Benchmark for Cs6OCl4 (R-3c)

Volume
- lab: 38.18 Å³/atom (diffraction)
- calculated, PET-OMAD-S (machine-learned potential): 37.25 Å³/atom
- calculated, MACE-MPA-0 (machine-learned potential): 40.79 Å³/atom
- calculated, PBEsol: 37.35 Å³/atom
- calculated, HSE06: 40.09 Å³/atom
- calculated, PET-OMat-S+D3(BJ) (machine-learned potential): 38.77 Å³/atom
- calculated, r2SCAN+rVV10: 37.38 Å³/atom
- calculated, PBE: 41.01 Å³/atom
- calculated, r2SCAN: 39.07 Å³/atom
- calculated, LDA: 34.35 Å³/atom
- calculated, SevenNet-0 (machine-learned potential): 41.07 Å³/atom

Lattice constant c
- lab: 16.58 Å (diffraction)
- calculated, PBEsol: 16.52 Å
- calculated, PBE: 16.95 Å

Lattice constant a
- lab: 13.247 Å (diffraction)
- calculated, PBEsol: 13.13 Å
- calculated, PBE: 13.58 Å